Computed values

Compound, Symmetry, Theory, Volume [Å³/atom], expt.
La2S3, R-3c, r²SCAN+rVV10, 29.4, La2S3 (Pnma): volume = 25.78 Å³/atom (diffraction)
tetragonal Fr₂PbI₂Cl₂, I4/mmm, r²SCAN+rVV10, 43.9, -
tetragonal ZrPt₂In₇, I4/mmm, r2SCAN, 22.0, -
K2Ac2Zr3O10, I4/mmm, r2SCAN, 15.6, -